Simulation summary

Te [Pm-3m], -1.2% biaxial strain parallel to (001) by DFT (PBE) → atomic volume 32 A^3/atom [measured: unstrained Te (P3221): volume = 33.77 Å³/atom (diffraction)]
Na2FBr [R-3m] by DFT (PBE) → atomic volume 20 A^3/atom
Ti$_{4}$Al$_{2}$CO [P-3m1] by MACE-MPA-0 (machine-learned potential) → atomic volume 13 A^3/atom
ordered W$_{0.75}$Mo$_{0.25}$O$_{3}$ [P4/mmm] by DFT (LDA) (remark: doubtful: the gap is so narrow that the bands may be inverted) → m$_{e}$* 0.21 m_e
chalcopyrite AgGaSe$_{2}$ [I-42d], +3% biaxial strain parallel to (001) by DFT (PBEsol) → lattice strain perpendicular to the (001) planes -4.558 %
Y$_{2}$PCl$_{3}$ [P4/mmm], -0.75% biaxial strain parallel to (100) by DFT (PBEsol) → atomic volume 26 A^3/atom
Cu$_{2}$GaAl$_{2}$ [P3m1], under 8 GPa by PBE+D4 → atomic volume 14 A^3/atom
Ge2V2Te5 [P-3m1], P-3m1 order with 43% unlike pairs by DFT (PBEsol) → magnetic moment 0.5 μ_B/atom
Mg$_{3}$La$_{3}$TlGa$_{2}$ [P-6] by WC (remark: doubtful: it includes the strain energy of another functional's geometry) → formation energy -0.4 eV atom⁻¹
W4SSe7 [Cm], -1.5% uniaxial strain along [100] by r2SCAN+rVV10 → atomic volume 20 A^3/atom
WSeTe, two-dimensional structure by DFT (r2SCAN) (remark: doubtful) → ionization energy 5.5 eV
CuAu-type Ga$_{0.5}$In$_{0.5}$P, under 1.5 GPa by MACE-MPA-0 (machine-learned potential) → atomic volume 23 A^3/atom
AlB2-type ZrB$_{2}$ [P6/mmm], uniaxial strain ε = +3.6% along [11-20] by PET-OMat-S (machine-learned potential) (remark: without LO-TO splitting) → highest-frequency Γ mode without LO–TO splitting 727 cm^-1
K$_{2}$Sb$_{2}$ZrS$_{6}$ [P-3] by DFT (PBEsol) → calculated E$_{gap}$ 1.5 eV
ZnSbAsO [P4/nmm], under 3 GPa by SevenNet-0 (machine-learned potential) → atomic volume 17 A^3/atom
LuScO3 [P3m1] by DFT (PBE) → atomic volume 12 A^3/atom